At the r2SCAN level, Al2Fe4Rh (R-3m, No. 166) shows a shear modulus of elasticity of 78 GPa and an E-modulus of 201 GPa. According to r²SCAN+rVV10, PoZn (F-43m, No. 216) has a shear modulus of elasticity of 20 GPa and an E-modulus of 52 GPa. According to r²SCAN+rVV10, Ag24P7PdTe32 (P1, No. 1) has a shear modulus of elasticity of 11 GPa and an E-modulus of 30 GPa. At the r2SCAN level, C4TiV5 (C2/m, No. 12) shows a shear modulus of elasticity of 114 GPa and an E-modulus of 293 GPa. According to r2SCAN, As3CaFe4 (Pnma, No. 62) has a shear modulus of elasticity of 40 GPa and an E-modulus of 102 GPa. According to r2SCAN, Gd2O15W4 (P-1, No. 2) has a shear modulus of elasticity of 34 GPa and an E-modulus of 88 GPa. At the r2SCAN level, antifluorite Mg2Si shows a shear modulus of elasticity of 51 GPa and an E-modulus of 119 GPa. Measurements on Mg2Si (Fm-3m) find a shear modulus of 47.6 GPa (single crystal, isotropic average of measured single-crystal elastic constants) and a Young's modulus of 120 GPa (antifluorite). According to r2SCAN, MgN2O6 (Pa-3, No. 205) has a shear modulus of elasticity of 13 GPa and an E-modulus of 36 GPa.